{"compound": "CdMn2ZnSe4", "space_group": "Pm, monoclinic", "method": "MACE-MPA-0 (machine-learned potential)", "average volume per atom [A^3/atom]": 26.5}
{"compound": "PbGa2O4", "space_group": "Cc, monoclinic", "method": "HSE06@PBE", "computed direct gap Eg,dir [eV]": 4.774}
{"compound": "ordered Ga0.5Al0.5Sb", "space_group": "R3m, rhombohedral", "method": "HSE06@PBE", "computed Eg [eV]": 0.89}
{"compound": "ordered Sn0.125Si0.875C", "space_group": "R3m, rhombohedral", "system": "applied [0001]–[1-100] shear of +1.2%", "method": "DFT (PBEsol)", "orientationally averaged effective hole mass (harmonic average) [m₀]": 0.612, "strain energy Es [meV atom⁻¹]": 0.681, "shearing stress [GPa]": 1.653}
{"compound": "MgCo6P4", "space_group": "P-6m2, hexagonal", "method": "DFT (PBEsol)", "density of states N(E) averaged over approximately EF ± 0.4 eV [states/eV per atom]": 0.571}
{"compound": "BaCaTi2O6", "space_group": "P4/mmm", "system": "+4.5% biaxial strain in the (001) plane, other dimensions held", "method": "DFT (PBEsol)", "mean nearest-neighbor separation [Å]": 2.154, "distance from calcium to the closest atom in its first coordination shell [Å]": 2.759, "distance from Ca to its farthest first-shell neighbor [Å]": 2.895}
{"compound": "WNb3S7Se", "space_group": "P3m1, trigonal", "system": "pressurized to 3 GPa", "method": "GFN1-xTB (tight binding)", "density of states N(E) averaged over approximately EF ± 0.4 eV [states/eV per atom]": 0.768}
{"compound": "BiNb2SbS4", "space_group": "P-3m1", "method": "WC", "density of states N(E) averaged over approximately EF ± 0.2 eV [states/eV per atom]": 0.250}
{"compound": "CaGe2", "space_group": "I4/mmm, tetragonal", "method": "r2SCAN meta-GGA", "remark": "doubtful: it includes the strain energy of another functional's geometry", "relative energy vs. the P63mc polymorph [meV atom⁻¹]": 254.2}
{"compound": "YAlN2", "space_group": "P-3m1, trigonal", "method": "PET-OMat-S (machine-learned potential)", "compression modulus [GPa]": 178}
{"compound": "ordered Mg0.5Zn0.5O", "space_group": "R3m, rhombohedral", "system": "pressurized to 8 GPa", "method": "DFT (PBEsol)", "ΔV/V0 [%]": -5.226}
{"compound": "TlGaSeTe", "space_group": "C2, monoclinic", "method": "revPBE", "remark": "doubtful: it includes the strain energy of another functional's geometry", "ΔEf [eV atom⁻¹]": -0.28}
{"compound": "Li4GeO4", "space_group": "P-1", "system": "+2% biaxial strain in the (001) plane, other dimensions held", "method": "DFT (PBEsol)", "strain energy Es [meV atom⁻¹]": 3.402, "average in-plane stress (tensile positive) [GPa]": 3.220}
{"compound": "In2Al2PAs3", "space_group": "R3m, rhombohedral", "system": "-1.6% biaxial strain parallel to (11-20)", "method": "BLYP", "density of states N(E) averaged over approximately EF ± 0.2 eV [states/eV per atom]": 0.439}
{"compound": "Ga3N2Sb", "space_group": "P3m1", "system": "+2.25% biaxial strain in the (0001) plane", "method": "LDA+SOC", "remark": "doubtful: the k-mesh, or the interpolation on it, may be too coarse", "density of states N(E) averaged over approximately EF ± 0.2 eV [states/eV per atom]": 0.190}
{"compound": "Mg2CdCaTe4", "space_group": "Cm, monoclinic", "method": "r2SCAN meta-GGA", "D_calc [g/cm³]": 4.027, "mean nearest-neighbor separation [Å]": 2.835, "cell parameter a [Å]": 17.36, "cell length b [Å]": 4.684, "unit-cell edge length c [Å]": 8.127, "lattice parameter β (conventional cell) [deg]": 117.4}
{"compound": "vacancy-ordered double perovskite Cs2SnCl6", "method": "DFT-LDA", "average volume per atom [A^3/atom]": 27.6, "experiment": "volume = 30.77 Å³/atom (diffraction)"}
{"compound": "InGaO3", "space_group": "R3c, rhombohedral", "system": "-0.8% biaxial strain parallel to (0001)", "method": "DFT (PBEsol)", "average volume per atom [A^3/atom]": 10.9, "experiment": "unstrained InGaO3 (P63/mmc): volume = 11.42 Å³/atom (diffraction)"}
{"compound": "zinc-blende CdS", "space_group": "F-43m, cubic", "system": "-1% biaxial strain parallel to (110)", "method": "DFT (PBE)", "computed direct gap Eg,dir [eV]": 1.030, "experiment": "unstrained CdS (sphalerite, F-43m): band gap = 2.42 eV (298 K)"}
{"compound": "Ba2TiSnO6", "space_group": "P4/mmm", "system": "-1% biaxial strain in the (100) plane", "method": "rigid-ion Morse (force field)", "strain energy Es [meV atom⁻¹]": 2.813, "average in-plane stress (tensile positive) [GPa]": -3.411}
{"compound": "ordered Sn0.5Ge0.5", "space_group": "P63/mmc, hexagonal", "method": "PBE+SOC", "computed Eg [eV]": 0.00}
{"compound": "Mn2Cu5O6", "space_group": "P-31m", "method": "PBE+U", "cell parameter a [Å]": 5.405, "unit-cell edge length c [Å]": 5.717}
{"compound": "ordered Ge0.5Si0.5O2", "space_group": "Cmmm, orthorhombic", "system": "+1.2% [001] uniaxial strain", "method": "DFT (PBEsol)", "computed direct gap Eg,dir [eV]": 2.916}
{"compound": "ordered W0.25Mo0.75S2", "space_group": "Imm2, orthorhombic", "system": "-1.5% biaxial strain parallel to (010)", "method": "GFN1-xTB (tight binding)", "remark": "doubtful: it relaxed to a cell whose proportions differ from the given one's by over 8%", "strain energy Es [meV atom⁻¹]": 5.075, "average in-plane stress (tensile positive) [GPa]": -3.161}